* MnN in Fm-3m: PBEsol (remark: not the ground state) density of states within about 0.2 eV of the Fermi level 0.602 states/eV per atom, mean Fermi velocity 5.170 10⁵ m/s, spin polarisation near the Fermi level -12.44 %, largest spin moment on one atom 2.372 μB, energy relative to the wurtzite structure 8.14 meV/atom [experimental value: MnN (theta-MnN, tetragonally distorted NaCl type, I4/mmm): ordered moment 3.3 μB (for Mn, 300 K, neutron powder diffraction)]
* MnCoP in P-62m, +2.4% biaxial strain in the (0001) plane: PBE strain normal to the (0001) plane -2.114 %